Computed values

LDA (VWN) predicts that ordered Ti₀.₅Hf₀.₅Se₂ [No. 164] (lattice parameters set to TiPtSe₄ values) has a theoretical bandgap of 0.0 eV. HSE06@PBE predicts that ordered Ga₀.₅Al₀.₅N [No. 156] (biaxially strained by -0.8% in the (101̄0) plane) has a theoretical bandgap of 3.9 eV. r2SCAN gives Si3As3N [P63/m] (+3% biaxial strain in the (0001) plane, other dimensions held) a theoretical bandgap of 0.3 eV. PBEsol predicts that Fe₇Ru [No. 187] (under 8 GPa pressure) (remark: doubtful) has a theoretical bandgap of 0.0 eV. HSE06 predicts that bridgmanite (MgSiO₃) has a theoretical bandgap of 7.8 eV. As measured, MgSiO3 (enstatite, Pbca) has a band gap of 8.8 eV (300 K, normal-incidence specular reflectance). r²SCAN+rVV10 predicts that Mn₂AsCl [No. 8] (lattice parameters set to Mn₂PCl values) has a theoretical bandgap of 0.0 eV. TPSS gives SrMg₂Bi₂ [No. 164] a theoretical bandgap of 0.6 eV. revPBE+D3(BJ) predicts that AgTe₃ [No. 229] (-0.75% strain applied along the [111] axis) has a theoretical bandgap of 0.0 eV. Measurements on unstrained AgTe3 (phase not stated) find a band gap of 0 eV (a metal, no gap). rVV10 gives HfZr3SSe7 [P3m1] (remark: doubtful: the gap is so narrow that the bands may be crossed or inverted) a theoretical bandgap of 0.1 eV. rev-vdW-DF2 gives Ga2SbCl [P-6m2] (at 1 GPa) a theoretical bandgap of 0.0 eV. PBEsol predicts that PdPt₃SiGe₃ [No. 6] (biaxially strained by -1.6% in the (010) plane) has a theoretical bandgap of 0.0 eV. HSE06 gives CdZn₅O₆ [No. 8] (lattice parameters set to CoZn₅O₆ values) a theoretical bandgap of 2.1 eV. PBEsol gives HfZrGe₂O₈ [No. 119] (lattice parameters set to HfZrSi₂O₈ values) a theoretical bandgap of 5.0 eV. PBE predicts that Mg₅In₂ [No. 12] (biaxially strained by +1% in the (100) plane) has a theoretical bandgap of 0.0 eV. r²SCAN+D3(BJ) gives Ga2SeS [R3m] a theoretical bandgap of 1.7 eV. HSE06 gives WSeTe [No. 187] a theoretical bandgap of 1.1 eV. HSE06@PBE predicts that ordered AlP₀.₇₅As₀.₂₅ [No. 8] (-3.6% strain applied along the [010] axis) has a theoretical bandgap of 1.8 eV. LDA gives Ti3PtSi4 [Pm] (+2% biaxial strain in the (001) plane) a theoretical bandgap of 0.0 eV. PBEsol gives CoPtNi₂ [No. 12] a theoretical bandgap of 0.0 eV. PBEsol gives cubic perovskite SrMoO₃ a theoretical bandgap of 0.0 eV. WC gives ordered Sc₀.₅Al₀.₅N [No. 123] (under biaxial strain of +1.6% in the (110) plane, other dimensions fixed) a theoretical bandgap of 0.7 eV. HSE06@PBE predicts that ordered W₀.₂₅Mo₀.₇₅S₂ [No. 25] has a theoretical bandgap of 1.4 eV. HSE03 gives LaAlO₃ [No. 156] a theoretical bandgap of 3.2 eV. Measurements on LaAlO3 (perovskite, R-3c) find a band gap of 5.6 eV. HSEsol predicts that Y₂ScAlO₆ [No. 187] (under biaxial strain of +1% in the (0001) plane, other dimensions fixed) has a theoretical bandgap of 4.8 eV. PBE+D3(BJ) gives Sn₂GeSiN₄ [No. 26] a theoretical bandgap of 0.6 eV. LDA gives WNbSi₄ [No. 67] a theoretical bandgap of 0.0 eV. PBEsol gives LaCoAs₃ [No. 12] (lattice parameters set to LaCoP₃ values) a theoretical bandgap of 0.0 eV. GW (G₀W₀@PBE) predicts that PbSnO₃ [No. 38] has a theoretical bandgap of 2.1 eV. In the lab, PbSnO3 (Fd-3m) shows a band gap of 2.8 eV (powder, UV-vis diffuse reflectance). HSE06 predicts that Mo2WO9 [P-3m1] (at 7.5 GPa) has a theoretical bandgap of 1.1 eV. HSE06 gives CrAl₂B₂ [No. 44] (remark: doubtful: the step to a band edge, which was taken from another method's bands, may not hold here) a theoretical bandgap of 0.0 eV. vdW-DF-C09 predicts that LiFeNbO₄ [No. 74] (shear strain of +1.5% between the [100] and [010] directions) has a theoretical bandgap of 0.0 eV. revTPSS predicts that BaNi₂As₂ [No. 12] has a theoretical bandgap of 0.0 eV. Experiment gives it a band gap of 0 eV (a metal, no gap).